SrHfP2O8 in C2/m, neutral oxygen self-interstitial, calculated in a cell of 36 atoms; BLYP; calculated widest gap in the density of states around EF 3.914 eV; calculated highest occupied to lowest unoccupied eigenvalue gap 3.914 eV
BaSe3 in Pc; evGW0@r2SCAN; calculated widest gap in the density of states around EF 1.669 eV; calculated highest occupied to lowest unoccupied eigenvalue gap 1.669 eV; vs experiment: BaSe3 (P-421m): band gap = 1.6 eV (powder, optical absorption edge)